trigonal KMgHF2 [P-3m1]; hybrid DFT (HSE06); computed E_g^dir: 6.42 eV
K3SrSn [Cmcm]; r2SCAN+rVV10; ΔH_f: -0.27 eV per atom
rhombohedral caesium tin chloride (CsSnCl3) [R3m]; the Wannier-Mott model (on r2SCAN's masses and permittivity); Wannier-Mott exciton radius: 15.7 Å; exciton binding energy in the hydrogenic Wannier model: 0.102 eV
Y2ZnSe4 [Fd-3m]; r2SCAN+rVV10; low-frequency dielectric constant: 14.6
monoclinic niobium oxydibromide (NbOBr2) [C2]; r2SCAN+rVV10 with independent particles and HSE06's gap, where absorption reaches 1 per μm (remark: by direct transitions alone, 0.33 eV above the indirect gap); photon energy at α = 1 × 10⁴ cm⁻¹: 2.11 eV
PbBr2 [Fm-3m]; DFT (r2SCAN); ρ_calc: 6.09 g/cm³; decomposition energy ΔE_d (compound minus competing phases): 40 meV atom⁻¹; energy of cohesion: 2.86 eV per atom; vs experiment: PbBr2 (Pnma): density 6.66 g/cm³ (given as specific gravity), cohesive energy 2.4 eV per atom
monoclinic Cs4WO5 [C2]; DFT (r2SCAN); cell volume per atom: 23.7 Å³ per atom
spinel ZnSc2S4; DFT (r2SCAN); highest hole effective mass in any crystal direction: 0.79 m_e; energy separation between the highest and second-highest valence bands at the VBM k-point: 0.00 eV; smallest vertical gap to the next band up among states near the conduction band edge: 0.88 eV; minimum splitting between the top two valence bands near the VBM: 0.00 eV
Zn5SeS4 [Imm2]; hybrid DFT (HSE06); ΔH_f: -0.95 eV per atom
cubic double perovskite lead scandium antimonate; a calculation of effective masses (r2SCAN on HSE06's structure, without spin-orbit coupling); averaged hole mass from the r2SCAN meta-GGA: 0.81 m_e; DOS effective mass of electrons m_de: 0.68 m_e; smallest principal value of the conduction-band effective mass tensor: 0.32 m_e; m*_e along the heaviest axis: 0.32 m_e; vertical energy gap from the conduction band edge to the next band up: 1.42 eV; m*_DOS,h: 2.02 m_e
tetragonal Zn2GaTaN4 [I-4], temperature: 300; DFT (r2SCAN); r2SCAN BTE lattice thermal conductivity along c at 300 K: 47.58 W/m-K
monoclinic CaHf2SeS3 [Pm]; DFT (r2SCAN); ρ_calc: 6.17 g/cm³; decomposition energy ΔE_d (compound minus competing phases): 63 meV atom⁻¹; energy of cohesion: 5.60 eV per atom; DOS at E_F: 0.33 per eV per atom
hexagonal BaPb2Cl3F3 [P-62m]; HSE06, of the electrons alone, at long wavelengths; birefringence: 0.143; optical refractive index: 1.978
cubic germanium(II) selenide; r2SCAN+rVV10; ΔH_f: -0.17 eV per atom; vs experiment: GeSe (Pnma): formation enthalpy -50.3 kJ/mol (298.15 K)
tetragonal Na2CdSn [P4/nmm]; r2SCAN with spin-orbit coupling; E_g (r2SCAN+SOC): 0.00 eV; topological gap Δ_topo at the r2SCAN level: 0.00 eV
hexagonal KScCl3 [P6_3/mmc]; r2SCAN+rVV10; magnetic moment: 0.04 μB per atom
tetragonal Mg3Pd2Au2H2 [I4/mmm]; DFT (r2SCAN); ρ_calc: 9.35 g/cm³; decomposition energy ΔE_d (compound minus competing phases): 121 meV atom⁻¹; energy of cohesion: 3.14 eV per atom; DOS at E_F: 0.23 per eV per atom
monoclinic CuScTeS [P2_1/m]; DFT (r2SCAN); computed electronic band gap: 0.31 eV
orthorhombic Fe4ZnB4 [Immm]; DFT (r2SCAN); shear modulus: 142.1 GPa; Young's modulus (Y): 351 GPa
triclinic MoSe2O7 [P1]; DFT (r2SCAN); ΔH_f: -1.21 eV per atom
monoclinic PbSn4SiO4(PO4)2 [Cc]; r2SCAN+rVV10; ρ_calc: 4.98 g/cm³; energy of cohesion: 5.22 eV per atom
tetragonal ZrNi2Ga5 [I4/mmm]; DFT (r2SCAN); electrical resistivity due to phonon scattering at 300 K in the direction of highest conductivity, calculated with r²SCAN: 18.28 μΩ-cm; r2SCAN electrical resistivity anisotropy ratio (max/min): 1.68; phonon contribution to the resistivity at 77 K (Ziman formula, r2SCAN meta-GGA): 3.51 μΩ-cm; r2SCAN phonon-limited TCR at 300 K: 0.358 % per K; Drude relaxation time at 300 K: 12.0 fs; plasma energy ħω_p (r2SCAN): 4.39 eV
cubic Ca3SnS4 [Pm-3m]; r2SCAN+rVV10; computed electronic band gap: 0.11 eV
cubic Ba2LuAsO6 [Fm-3m]; a calculation of effective masses (r2SCAN on HSE06's structure, without spin-orbit coupling); ⟨m_h*⟩: 2.64 m_e; DOS effective mass of electrons m_de: 0.40 m_e; smallest principal value of the conduction-band effective mass tensor: 0.41 m_e; m*_e along the heaviest axis: 0.41 m_e; vertical energy gap from the conduction band edge to the next band up: 1.44 eV; m*_DOS,h: 8.16 m_e
rhombohedral KSr3F6 [R-3m]; r2SCAN, from the optical spectrum; free-carrier plasma energy: 2.00 eV
monoclinic In(NH3)2F3 [C2/m]; r2SCAN+rVV10; ΔH_f: -1.27 eV per atom
CsInO2 [R-3m], temperature: 300, carriers: electrons, doping: 20; DFT (r2SCAN); thermoelectric power factor (PF) anisotropy ratio, best/worst axis, with electron doping optimised for the best axis (AMSET, T = 300 K): 1.1; maximum figure of merit zT under electron doping at 300 K using an assumed lattice thermal conductivity: 0.09; electron DP constant: 4.6 eV; AMSET input high-frequency relative permittivity: 4.2; static permittivity entered in the AMSET transport calculation: 13.5; effective polar phonon energy: 46 meV
LiBF4 [I-4]; r2SCAN+rVV10; lowest zone-center optical phonon frequency: 72 cm-1; highest zone-centre vibrational frequency including the LO shift: 1156 cm-1; average polar-mode frequency ⟨ω⟩: 178 cm-1
tetragonal SrAl2Si2 [I4/mmm]; DFT (r2SCAN); logarithmic moment ω_log of the Eliashberg spectral function at the r2SCAN level: 14.1 meV; r2SCAN-calculated λ × mean-squared phonon energy: 148 meV²
cubic Lu2PdZn [Fm-3m]; DFT (r2SCAN); ρ_calc: 10.66 g/cm³; decomposition energy ΔE_d (compound minus competing phases): 22 meV atom⁻¹; energy of cohesion: 4.21 eV per atom; DOS at E_F: 0.47 per eV per atom
chalcopyrite NaPN2; hybrid DFT (HSE06); cell volume per atom: 10.7 Å³ per atom; vs experiment: volume 10.78 Å³/atom (diffraction)
rhombohedral Na2Pd3In [R-3m]; r2SCAN, quasi-harmonic to first order; α_V/3 at 300 K (r2SCAN): 15.8 ppm/K; average linear thermal expansion coefficient from 300 to 1000 K calculated with r2SCAN: 16.3 ppm/K; thermodynamic Gruneisen parameter γ_th at T = 300 K from the r2SCAN meta-GGA: 1.71; α_V B_T (300 K, r²SCAN): 3.59 MPa/K